Simulation summary

With revPBE, we obtain for Ti3GeC2 MAX phase an isotropic shear modulus of 124 GPa, an isotropic modulus of elasticity E of 299 GPa, an isotropic Poisson ratio ν of 0.204, a single-crystal elastic constant C11 of 342 GPa, a single-crystal elastic constant C12 of 88.0 GPa and a single-crystal elastic constant C13 of 85.2 GPa. Measurements on it find a shear modulus of 141 GPa (speed of sound), a Young's modulus of 347 GPa (polycrystal, 298 K, resonant ultrasound spectroscopy) and a Poisson's ratio of 0.19 (300 K, ultrasonic pulse echo).

Calculations on Pd with DFT (PBE) yield an isotropic shear modulus of 41.7 GPa, an isotropic modulus of elasticity E of 116 GPa, an isotropic Poisson ratio ν of 0.386, a single-crystal elastic constant C11 of 201 GPa, a single-crystal elastic constant C12 of 153 GPa and a single-crystal elastic constant C13 of 153 GPa. Experiment gives it a shear modulus of 44.1 GPa (polycrystal, 293 K), a Young's modulus of 123 GPa (fcc), a Poisson's ratio of 0.39 (fcc), a C11 of 227.1 GPa (fcc, 298 K) and a C12 of 176 GPa (fcc, 298 K).

With HSEsol, we obtain for PdCrO2 delafossite an isotropic shear modulus of 82.4 GPa, an isotropic modulus of elasticity E of 218 GPa, an isotropic Poisson ratio ν of 0.326, a single-crystal elastic constant C11 of 284 GPa, a single-crystal elastic constant C12 of 112 GPa and a single-crystal elastic constant C13 of 152 GPa.

Calculations on KCN (Pmmn) with HSEsol yield an isotropic shear modulus of 6.17 GPa, an isotropic modulus of elasticity E of 16.5 GPa and an isotropic Poisson ratio ν of 0.341.

Calculations on Bi2ZnB2O7 (Pba2, No. 32) with DFT (PBEsol) yield an isotropic shear modulus of 47.2 GPa, an isotropic modulus of elasticity E of 123 GPa, an isotropic Poisson ratio ν of 0.300, a single-crystal elastic constant C11 of 170 GPa, a single-crystal elastic constant C12 of 66.8 GPa and a single-crystal elastic constant C13 of 68.7 GPa.

With AM05, we obtain for Ti2InC (P63/mmc, No. 194) an isotropic shear modulus of 106 GPa, an isotropic modulus of elasticity E of 254 GPa, an isotropic Poisson ratio ν of 0.196, a single-crystal elastic constant C11 of 306 GPa, a single-crystal elastic constant C12 of 72.1 GPa and a single-crystal elastic constant C13 of 59.4 GPa.

With LAK, we obtain for cubic ThO2 an isotropic shear modulus of 87.4 GPa, an isotropic modulus of elasticity E of 227 GPa, an isotropic Poisson ratio ν of 0.300, a single-crystal elastic constant C11 of 358 GPa, a single-crystal elastic constant C12 of 104 GPa and a single-crystal elastic constant C13 of 104 GPa. Experimentally, it has a shear modulus of 100 GPa (fluorite), a Young's modulus of 240 GPa (cubic), a Poisson's ratio of 0.275 (ceramic, density 9.722 g/cm3), a C11 of 367 GPa (fluorite, single crystal) and a C12 of 106 GPa (fluorite, single crystal, 300 K, ultrasonic pulse-echo).

With DFT (r2SCAN), we obtain for B2 TiFe an isotropic shear modulus of 118 GPa, an isotropic modulus of elasticity E of 296 GPa, an isotropic Poisson ratio ν of 0.260, a single-crystal elastic constant C12 of 95.8 GPa, a single-crystal elastic constant C13 of 95.8 GPa and a single-crystal elastic constant C44 of 93.4 GPa. Measurements on it find a C12 of 86 GPa (B2 (CsCl type), ultrasonic resonance and velocity) and a C44 of 74.9 GPa (B2 (CsCl type), ultrasonic resonance and velocity).

Calculations on rocksalt CsH with B3LYP yield an isotropic shear modulus of 6.76 GPa, an isotropic modulus of elasticity E of 16.2 GPa, an isotropic Poisson ratio ν of 0.199, a single-crystal elastic constant C11 of 19.4 GPa, a single-crystal elastic constant C12 of 3.8 GPa and a single-crystal elastic constant C13 of 3.8 GPa.

With vdW-DF2, we obtain for hcp Sc (P63/mmc, No. 194) an isotropic shear modulus of 30.5 GPa, an isotropic modulus of elasticity E of 77.0 GPa, an isotropic Poisson ratio ν of 0.261, a single-crystal elastic constant C11 of 97.1 GPa, a single-crystal elastic constant C12 of 37.0 GPa and a single-crystal elastic constant C13 of 29.3 GPa. Experimentally, it has a shear modulus of 29.1 GPa (hexagonal), a Young's modulus of 74.4 GPa (α, 300 K), a Poisson's ratio of 0.279 (hcp, α, 298 K), a C11 of 99.3 GPa (α, hcp, 300 K), a C12 of 45.7 GPa (α, hexagonal close-packed, single crystal, 293 K, adiabatic) and a C13 of 29.4 GPa (hcp, single crystal, 298 K).

With r2SCAN+D3, we obtain for Ni3P (I-4, No. 82) an isotropic shear modulus of 67.6 GPa, an isotropic modulus of elasticity E of 185 GPa, an isotropic Poisson ratio ν of 0.365, a single-crystal elastic constant C11 of 297 GPa, a single-crystal elastic constant C12 of 200 GPa and a single-crystal elastic constant C13 of 187 GPa.

Calculations on honeycomb Li2IrO3 with revPBE yield an isotropic shear modulus of 52.9 GPa, an isotropic modulus of elasticity E of 137 GPa, an isotropic Poisson ratio ν of 0.294, a single-crystal elastic constant C11 of 214 GPa, a single-crystal elastic constant C12 of 79.0 GPa and a single-crystal elastic constant C13 of 66.6 GPa.

Calculations on BaMnF4 (Cmc21, No. 36) with revPBE yield an isotropic shear modulus of 17.9 GPa, an isotropic modulus of elasticity E of 47.7 GPa, an isotropic Poisson ratio ν of 0.331, a single-crystal elastic constant C11 of 101 GPa, a single-crystal elastic constant C12 of 30.2 GPa and a single-crystal elastic constant C13 of 48.0 GPa.

With vdW-DF2, we obtain for Mn3Sn (P63/mmc) an isotropic shear modulus of 38.2 GPa, an isotropic modulus of elasticity E of 99.3 GPa, an isotropic Poisson ratio ν of 0.298, a single-crystal elastic constant C11 of 149 GPa, a single-crystal elastic constant C12 of 56.0 GPa and a single-crystal elastic constant C13 of 41.3 GPa. In experiments on Mn3Sn (P63/mmc), the C13 is 18.1 GPa (hexagonal kagome, antiferromagnetic, single crystal, 300 K, resonant ultrasound spectroscopy).

With rev-vdW-DF2, we obtain for Ge an isotropic shear modulus of 46.1 GPa, an isotropic modulus of elasticity E of 111 GPa, an isotropic Poisson ratio ν of 0.199, a single-crystal elastic constant C11 of 106 GPa, a single-crystal elastic constant C12 of 38.8 GPa and a single-crystal elastic constant C13 of 38.8 GPa. As measured, it has a shear modulus of 55.3 GPa, a Young's modulus of 130 GPa, a Poisson's ratio of 0.28, a C11 of 128.8 GPa (300 K) and a C12 of 49.23 GPa.

With revTPSS, we obtain for NbIr (P4/mmm, No. 123) an isotropic shear modulus of 120 GPa, an isotropic modulus of elasticity E of 314 GPa, an isotropic Poisson ratio ν of 0.315, a single-crystal elastic constant C11 of 480 GPa, a single-crystal elastic constant C12 of 142 GPa and a single-crystal elastic constant C13 of 210 GPa. Experimentally, NbIr (P4/mmm) has a Young's modulus of 268 GPa (L1_0).

With optB88-vdW, we obtain for Pb5Ge3O11 (P3, No. 143) an isotropic shear modulus of 22.6 GPa, an isotropic modulus of elasticity E of 57.0 GPa, an isotropic Poisson ratio ν of 0.260, a single-crystal elastic constant C11 of 68.5 GPa, a single-crystal elastic constant C12 of 26.0 GPa and a single-crystal elastic constant C13 of 19.3 GPa. In the lab, Pb5Ge3O11 (P3) shows a shear modulus of 23.82 GPa (trigonal, single crystal, 298 K, Hill average of single-crystal constants, adiabatic, ultrasonic pulse), a Poisson's ratio of 0.248 (trigonal, single crystal, 298 K, Hill average of single-crystal constants, adiabatic, resonance), a C11 of 67.8 GPa (298 K, ultrasonic pulse superposition), a C12 of 25.7 GPa (298 K, ultrasonic) and a C13 of 17.9 GPa (298 K, ultrasonic pulse superposition).

Calculations on orthorhombic Ni2Si with rVV10 yield an isotropic shear modulus of 59.3 GPa, an isotropic modulus of elasticity E of 161 GPa, an isotropic Poisson ratio ν of 0.357, a single-crystal elastic constant C11 of 208 GPa, a single-crystal elastic constant C12 of 148 GPa and a single-crystal elastic constant C13 of 142 GPa. As measured, Ni2Si (Pnma) has a Young's modulus of 160.88 GPa.

Calculations on chalcopyrite CuGaTe2 (I-42d, No. 122) with revPBE+D3 yield an isotropic shear modulus of 25.2 GPa, an isotropic modulus of elasticity E of 66.0 GPa, an isotropic Poisson ratio ν of 0.307, a single-crystal elastic constant C11 of 78.1 GPa, a single-crystal elastic constant C12 of 47.0 GPa and a single-crystal elastic constant C13 of 46.6 GPa. As measured, it has a Young's modulus of 60.4 GPa (chalcopyrite, ultrasound).

With vdW-DF-cx, we obtain for chalcopyrite ZnGeAs2 (I-42d, No. 122) an isotropic shear modulus of 39.1 GPa, an isotropic modulus of elasticity E of 98.0 GPa, an isotropic Poisson ratio ν of 0.254, a single-crystal elastic constant C11 of 101 GPa, a single-crystal elastic constant C12 of 48.1 GPa and a single-crystal elastic constant C13 of 49.1 GPa.

Calculations on Fe2As (P4/nmm) with vdW-DF2 yield an isotropic shear modulus of 22.2 GPa, an isotropic modulus of elasticity E of 60.3 GPa, an isotropic Poisson ratio ν of 0.358, a single-crystal elastic constant C11 of 111 GPa, a single-crystal elastic constant C12 of 33.2 GPa and a single-crystal elastic constant C13 of 56.2 GPa.

With RPBE, we obtain for perovskite KZnF3 (Pm-3m) an isotropic shear modulus of 29.1 GPa, an isotropic modulus of elasticity E of 75.0 GPa, an isotropic Poisson ratio ν of 0.288, a single-crystal elastic constant C11 of 94.6 GPa, a single-crystal elastic constant C12 of 41.1 GPa and a single-crystal elastic constant C13 of 41.1 GPa. Experimentally, it has a shear modulus of 39.2 GPa (perovskite, 295 K, Hill average of measured single-crystal constants, ultrasonic pulse), a Poisson's ratio of 0.289 (cubic perovskite, 295 K, Hill average of measured single-crystal elastic constants, ultrasonic pulse), a C11 of 134.5 GPa and a C12 of 52.7 GPa.

Calculations on Ru with r2SCAN+rVV10 yield an isotropic shear modulus of 215 GPa, an isotropic modulus of elasticity E of 536 GPa, an isotropic Poisson ratio ν of 0.245, a single-crystal elastic constant C11 of 630 GPa, a single-crystal elastic constant C12 of 207 GPa and a single-crystal elastic constant C13 of 193 GPa. Experiment gives it a shear modulus of 168.6 GPa, a Young's modulus of 432 GPa (hcp), a Poisson's ratio of 0.25 (hcp), a C11 of 562.6 GPa (hcp, single crystal, 298 K, adiabatic), a C12 of 187.3 GPa (hcp, single crystal, 173 K) and a C13 of 168.2 GPa (hcp, single crystal, 298 K, adiabatic).

Calculations on TiBe12 (I4/mmm, No. 139) with DFT (PBE) yield an isotropic shear modulus of 134 GPa, an isotropic modulus of elasticity E of 298 GPa, an isotropic Poisson ratio ν of 0.108, a single-crystal elastic constant C11 of 353 GPa, a single-crystal elastic constant C12 of -0.9 GPa and a single-crystal elastic constant C13 of 36.0 GPa. In experiments on it, the shear modulus is 128 GPa (D2b), the Young's modulus is 282 GPa (D2b) and the Poisson's ratio is 0.099 (D2b).

Calculations on Cr2GaC (P63/mmc, No. 194) with hybrid DFT (HSE06) yield an isotropic shear modulus of 95.0 GPa, an isotropic modulus of elasticity E of 229 GPa, an isotropic Poisson ratio ν of 0.202, a single-crystal elastic constant C11 of 276 GPa, a single-crystal elastic constant C12 of 86.7 GPa and a single-crystal elastic constant C13 of 48.8 GPa.

With DFT (PBE), we obtain for andradite (Ca3Fe2Si3O12) an isotropic shear modulus of 74.5 GPa, an isotropic modulus of elasticity E of 189 GPa, an isotropic Poisson ratio ν of 0.266, a single-crystal elastic constant C11 of 241 GPa, a single-crystal elastic constant C12 of 81.7 GPa and a single-crystal elastic constant C13 of 81.7 GPa. Experimentally, it has a shear modulus of 90 GPa (andradite garnet), a C11 of 289 GPa (andradite, garnet, single crystal, 298 K, 96 mol% andradite) and a C12 of 92 GPa (andradite, garnet, single crystal, 298 K, 96 mol% andradite).

Calculations on uraninite (UO2) with HSEsol yield an isotropic shear modulus of 98.1 GPa, an isotropic modulus of elasticity E of 257 GPa, an isotropic Poisson ratio ν of 0.309, a single-crystal elastic constant C11 of 411 GPa, a single-crystal elastic constant C12 of 130 GPa and a single-crystal elastic constant C13 of 130 GPa. Experimentally, UO2 (Fm-3m) has a shear modulus of 87 GPa (cubic, 293 K, polycrystal average from single-crystal data), a Young's modulus of 183 GPa (ceramic, 297 K, sintered), a Poisson's ratio of 0.302 (cubic), a C11 of 396 GPa (298 K, ultrasonic pulse) and a C12 of 121 GPa (fluorite, single crystal).

With PBE0, we obtain for rhombohedral LaAlO3 (R-3c) an isotropic shear modulus of 107 GPa, an isotropic modulus of elasticity E of 273 GPa, an isotropic Poisson ratio ν of 0.273, a single-crystal elastic constant C11 of 351 GPa, a single-crystal elastic constant C12 of 142 GPa and a single-crystal elastic constant C13 of 105 GPa. In experiments on LaAlO3 (R-3c), the C11 is 337 GPa (Brillouin scattering and ultrasound), the C12 is 151 GPa (Brillouin scattering and ultrasound) and the C13 is 93 GPa (Brillouin scattering and ultrasound).

Calculations on skutterudite LaRu4Sb12 with DFT (r2SCAN) yield an isotropic shear modulus of 56.3 GPa, an isotropic modulus of elasticity E of 143 GPa, an isotropic Poisson ratio ν of 0.265, a single-crystal elastic constant C11 of 206 GPa, a single-crystal elastic constant C12 of 48.9 GPa and a single-crystal elastic constant C13 of 48.9 GPa. In the lab, it shows a C11 of 167.6 GPa (single crystal, 77 K, ultrasound).

Calculations on nichromite (NiCr2O4) with DFT-LDA yield an isotropic shear modulus of 43.9 GPa, an isotropic modulus of elasticity E of 123 GPa, an isotropic Poisson ratio ν of 0.406, a single-crystal elastic constant C11 of 264 GPa, a single-crystal elastic constant C12 of 195 GPa and a single-crystal elastic constant C13 of 195 GPa. Experimentally, NiCr2O4 (Fd-3m) has a C11 of 252 GPa (spinel) and a C12 of 140 GPa (spinel).

Calculations on geikielite (MgTiO3) (R-3) with HSEsol yield an isotropic shear modulus of 99.3 GPa, an isotropic modulus of elasticity E of 254 GPa, an isotropic Poisson ratio ν of 0.277, a single-crystal elastic constant C11 of 365 GPa, a single-crystal elastic constant C12 of 157 GPa and a single-crystal elastic constant C13 of 97.0 GPa.

Calculations on rocksalt BaSe (Fm-3m, No. 225) with AM05 yield an isotropic shear modulus of 22.0 GPa, an isotropic modulus of elasticity E of 55.2 GPa, an isotropic Poisson ratio ν of 0.256, a single-crystal elastic constant C11 of 85.2 GPa, a single-crystal elastic constant C12 of 13.8 GPa and a single-crystal elastic constant C13 of 13.8 GPa.